DFT results

rock-salt CrN in Fm-3m by HSE06 => frequency of the highest optical mode at Γ calculated with the HSE06 hybrid functional, neglecting LO–TO splitting 416 cm-1, HSE06 IIR of the most intense line 4047 km/mol per formula unit, total IR intensity per unit volume (HSE06) 227.98 km/mol per Å³, fraction of the total IR intensity in the strongest line (HSE06) 100 %, ν (strongest IR line, HSE06) 416 cm-1; vs measured: CrN (Fm-3m): highest zone-centre phonon 403 cm⁻¹ (film, 300 K, far-infrared ellipsometry)
Na3ScF6 in Ia-3 by HSE06 => frequency of the highest optical mode at Γ calculated with the HSE06 hybrid functional, neglecting LO–TO splitting 495 cm-1, HSE06 IIR of the most intense line 1099 km/mol per formula unit, total IR intensity per unit volume (HSE06) 15.98 km/mol per Å³, fraction of the total IR intensity in the strongest line (HSE06) 49 %, ν (strongest IR line, HSE06) 452 cm-1
manganese(II) oxide (MnO) in I-4m2, no. 119 by HSE06 => frequency of the highest optical mode at Γ calculated with the HSE06 hybrid functional, neglecting LO–TO splitting 389 cm-1, HSE06 IIR of the most intense line 726 km/mol per formula unit, total IR intensity per unit volume (HSE06) 38.88 km/mol per Å³, fraction of the total IR intensity in the strongest line (HSE06) 71 %, ν (strongest IR line, HSE06) 389 cm-1; vs measured: MnO (antiferromagnetic, rhombohedrally distorted rocksalt, Fm-3m): highest zone-centre phonon 292 cm⁻¹ (single crystal, 5 K, far-infrared reflectivity)
Rb2PbO3 in Cmc21, no. 36 by HSE06+D3 => frequency of the highest optical mode at Γ calculated with the HSE06 hybrid functional, neglecting LO–TO splitting 629 cm-1, fraction of the total IR intensity in the strongest line (HSE06) 30 %, HSE06 IIR of the most intense line 767 km/mol per formula unit, total IR intensity per unit volume (HSE06) 21.72 km/mol per Å³, ν (strongest IR line, HSE06) 395 cm-1
wurtzite gallium nitride by HSE06 => frequency of the highest optical mode at Γ calculated with the HSE06 hybrid functional, neglecting LO–TO splitting 709 cm-1, HSE06 differential Raman cross section per unit volume of the most intense peak above 50 cm⁻¹ 59.5 10⁻⁹ per cm and steradian, sum of HSE06 scattering efficiencies of all Raman peaks above 50 cm⁻¹ excluding longitudinal optical phonons 106.2 10⁻⁹ per cm and steradian, HSE06 area fraction of the strongest peak in the Raman spectrum 56 %, position of the strongest Raman peak (HSE06) 568 cm-1; vs measured: highest zone-centre phonon 692 cm⁻¹ (300 K, inelastic x-ray scattering)
potassium superoxide (KO2) in C2/c, no. 15 by HSE06+D3 => frequency of the highest optical mode at Γ calculated with the HSE06 hybrid functional, neglecting LO–TO splitting 1288 cm-1, HSE06 differential Raman cross section per unit volume of the most intense peak above 50 cm⁻¹ 140.4 10⁻⁹ per cm and steradian, HSE06 area fraction of the strongest peak in the Raman spectrum 30 %, sum of HSE06 scattering efficiencies of all Raman peaks above 50 cm⁻¹ excluding longitudinal optical phonons 474.8 10⁻⁹ per cm and steradian; vs measured: KO2 (I4/mmm): highest zone-centre phonon 1145 cm⁻¹ (powder, 295 K, Raman)
As2SeS2 in C2/c, no. 15 by HSE06+D3 => frequency of the highest optical mode at Γ calculated with the HSE06 hybrid functional, neglecting LO–TO splitting 399 cm-1, HSE06-calculated scattering efficiency S of the strongest Raman band in the 150–450 cm⁻¹ region 2620.6 10⁻⁹ per cm and steradian, integrated intensity of the strongest Raman peak between 150 and 450 cm⁻¹ relative to the whole spectrum (HSE06) 34 %, sum of HSE06 scattering efficiencies of all Raman peaks from 150 to 450 cm⁻¹ excluding longitudinal optical phonons 7007.2 10⁻⁹ per cm and steradian
Ba2LaAs2I in P-3m1, no. 164 by HSE06 => frequency of the highest optical mode at Γ calculated with the HSE06 hybrid functional, neglecting LO–TO splitting 170 cm-1, HSE06 IIR of the most intense line 1233 km/mol per formula unit, total IR intensity per unit volume (HSE06) 7.49 km/mol per Å³, fraction of the total IR intensity in the strongest line (HSE06) 74 %, ν (strongest IR line, HSE06) 118 cm-1
β-Si3N4 in P63/m by HSE06 => frequency of the highest optical mode at Γ calculated with the HSE06 hybrid functional, neglecting LO–TO splitting 1077 cm-1, HSE06 IIR of the most intense line 4885 km/mol per formula unit, total IR intensity per unit volume (HSE06) 127.02 km/mol per Å³, fraction of the total IR intensity in the strongest line (HSE06) 53 %, ν (strongest IR line, HSE06) 902 cm-1; vs measured: highest zone-centre phonon 1045 cm⁻¹ (beta, ceramic, 300 K, micro-Raman)
K2AgAlAs2 in Ibam by HSE06 => frequency of the highest optical mode at Γ calculated with the HSE06 hybrid functional, neglecting LO–TO splitting 346 cm-1, HSE06 IIR of the most intense line 551 km/mol per formula unit, total IR intensity per unit volume (HSE06) 8.36 km/mol per Å³, fraction of the total IR intensity in the strongest line (HSE06) 43 %, ν (strongest IR line, HSE06) 262 cm-1
NaCoPdO4 in Imma, no. 74 by HSE06 => frequency of the highest optical mode at Γ calculated with the HSE06 hybrid functional, neglecting LO–TO splitting 671 cm-1, HSE06 IIR of the most intense line 1468 km/mol per formula unit, total IR intensity per unit volume (HSE06) 54.83 km/mol per Å³, fraction of the total IR intensity in the strongest line (HSE06) 35 %, ν (strongest IR line, HSE06) 527 cm-1
K2ZrO3 in Pnma by HSE06+D3 => frequency of the highest optical mode at Γ calculated with the HSE06 hybrid functional, neglecting LO–TO splitting 765 cm-1, fraction of the total IR intensity in the strongest line (HSE06) 41 %, HSE06 IIR of the most intense line 1365 km/mol per formula unit, total IR intensity per unit volume (HSE06) 32.94 km/mol per Å³, ν (strongest IR line, HSE06) 383 cm-1